Calculated properties

Within vdW-DF3-opt2, o-Fe7C3 (Pnma, No. 62) is found to have a formation energy of 0.0 eV/atom.
Within optB86b-vdW, Mn5Si3-type Y5Si3 is found to have a formation energy of -0.8 eV/atom.
L12 Mn3Ir was studied in r²SCAN+rVV10, corrected for spin-orbit coupling, where its formation energy equals -0.4 eV/atom.
orthorhombic NdFeO3 was studied in PBE, where its formation energy equals -2.4 eV/atom. In the lab, it shows a formation enthalpy of -1358 kJ/mol (298.15 K, solid-state electrochemical cells and DSC).
Within revPBE, pyrite-type MnTe2 is found to have a formation energy of -0.1 eV/atom. Experimentally, it has a formation enthalpy of -123.4 kJ/mol (cubic, 298 K).
vacancy-ordered double perovskite Rb2TeBr6 (Fm-3m) was studied in rVV10, where its formation energy equals -1.1 eV/atom.
Na2In2SiS6 (Cc) was studied in r²SCAN, where its formation energy equals -1.0 eV/atom.
Tl2Te (C2/c, No. 15) was studied in LAK, where its formation energy equals -0.4 eV/atom. Experiment gives it a formation enthalpy of -92 kJ/mol (298 K).
MgB4 (Pnma, No. 62) was studied in HSE06, where its formation energy equals -0.2 eV/atom. When it is measured, the formation enthalpy is -25.1 kcal/mol (298 K, high-temperature equilibrium).
Yb2Ti2O7 (Fd-3m, No. 227) was studied in rVV10, where its formation energy equals -3.3 eV/atom.
Within HSEsol, ErAG (Er3Al5O12) is found to have a formation energy of -3.5 eV/atom.
LaAu (Pnma, No. 62) was studied in LDA, where its formation energy equals -0.8 eV/atom.
cubic perovskite CsPbCl3 was studied in BEEF-vdW, where its formation energy equals -1.7 eV/atom.
Within LAK, B20 FeGe (P213) is found to have a formation energy of 0.3 eV/atom.
calcite-type MnCO3 was studied in LAK, where its formation energy equals -1.8 eV/atom. Measurements on it find a formation enthalpy of -211.1 kcal/mol, or -1.831 eV/atom (298 K, precipitated).
AgNbO3 (Pbcm, No. 57) was studied in r²SCANh, where its formation energy equals -2.1 eV/atom.